Computed values

r²SCAN predicts that K4ZnAs2 (space group R-3m) has a calculated energy gap of 1.13 eV. HSE predicts that half-Heusler TaFeSb (space group F-43m) has a calculated energy gap of 1.61 eV. In the lab, it shows a band gap of 0.53 eV (room-temperature FTIR reflectance). LDA predicts that AlBN2 (space group Pm) (under +1.8% shear between [010] and [100]) has a calculated energy gap of 1.36 eV. PW91 gives TaNb (space group Pm-3m) a calculated energy gap of 0.00 eV. AM05 gives 2H-copper scandium oxide (space group P63/mmc) a calculated energy gap of 2.45 eV. As measured, CuScO2 (phase not stated) has a band gap of 3.5 eV. HSE06@PBE gives LuBi2O4Br (space group P4/mmm) a calculated energy gap of 2.29 eV. PBE+SOC predicts that rock-salt HfN (space group Fm-3m) (at 4.5 GPa) has a calculated energy gap of 0.00 eV. Measurements on HfN (Fm-3m) at ambient pressure find a band gap of 0 eV (a metal, no gap). PBE0@PBE predicts that B3 beryllium sulphide has a calculated energy gap of 4.72 eV. As measured, BeS (F-43m) has a band gap of 5.5 eV. r²SCAN predicts that ordered AlP0.5As0.5 (space group R3m) has a calculated energy gap of 1.72 eV. r²SCAN gives scheelite-type NaO4I (space group I41/a) a calculated energy gap of 2.45 eV. HSE06@PBE predicts that tetragonal zinc difluoride (under 6 GPa pressure) has a calculated energy gap of 6.18 eV. When ZnF2 (P42/mnm) at ambient pressure is measured, the band gap is 7.0 eV. HSE06@PBE gives ordered Ge0.5Si0.5C (space group R3m) (-2.4% (11-20) biaxial strain) a calculated energy gap of 0.94 eV. r2SCAN+rVV10 gives LiLuO2 (space group I41/amd) a calculated energy gap of 4.66 eV. r2SCAN+SOC gives RuCu2Al (space group Fm-3m) (cell parameters taken from ZrCu2Al) a calculated energy gap of 0.00 eV. HSE06@PBE predicts that antifluorite disodium oxide has a calculated energy gap of 3.51 eV. HSE06@PBE gives CaSnF6 (space group Fm-3m) (on the lattice of CaPbF6) a calculated energy gap of 7.71 eV.